DFT results

compound, symmetry, case, method, remark, result, experimental value
Bi2ZrSc, Pnnm, -, r2SCAN+rVV10, -, formation energy from the elements -0.66 eV/atom, -
AlMo(PO4)3, P21/c, (001) surface, r²SCAN, -, IP 8.25 eV, -
(112)-oriented SnRu2Y2 surface, Immm, -, r²SCAN, "on (112), C next to Ru, H to Ru and Y", r2SCAN energy of CH4 fragments coadsorbed on neighboring sites -0.22 eV, -
GaNiLi2, F-43m, -, GGA-PBEsol, -, average volume per atom 12.2 A^3/atom, -
Nb3TiN6, P21/m, -, r²SCAN, -, total magnetic moment per atom 0.00 μ_B/atom, -
Ba2BiInSeS4, Cmc21, -, r2SCAN+rVV10, -, calculated energy band gap 1.96 eV, -
OsNbAs, F-43m, -, r²SCAN, -, bulk modulus B0 209 GPa, -
(111)-oriented ReNb3AgY11O28 surface, P1, -, r²SCAN, may be polar, surface formation energy 1.06 J m⁻², -
(110)-oriented chalcopyrite MgSiAs2 surface, -, -, r2SCAN+rVV10, -, surface formation energy 0.85 J m⁻², -
IrCaO3, C2/m, -, r²SCAN, -, average volume per atom 12.1 A^3/atom, IrCaO3 (Cmcm): volume 11.34 Å³/atom (diffraction)
Cs3SiB11H2, I4mm, -, r2SCAN+rVV10, -, average volume per atom 14.2 A^3/atom, -
Aurivillius-phase Ta2Bi2SrO9, Cmc21, -, r²SCAN, -, calculated energy band gap 2.95 eV, band gap 3.94 eV (photoconductivity)
AlY4LiSi2, Pmm2, -, r²SCAN, -, average volume per atom 23.6 A^3/atom, -
GaZr2C MAX phase, -, -, r²SCAN, -, formation energy from the elements -0.83 eV/atom, -
RaBa3SrO(O2)4, P4/nmm, -, G0W0 with the Bethe-Salpeter equation (from r2SCAN), -, calculated optical gap E_opt from G_0W_0 plus the Bethe-Salpeter equation 4.14 eV; G0W0-BSE energy of the first direct exciton 4.14 eV; calculated electron–hole binding energy counted in the optical gap E_opt 0.59 eV, -
Th3CeC4, P4/mmm, -, r2SCAN+rVV10, -, theoretical density 9.83 g/cm³; energy relative to the most stable decomposition products 40 meV atom⁻¹; E_coh per atom 7.15 eV/atom; N(EF) 0.50 per eV per atom, -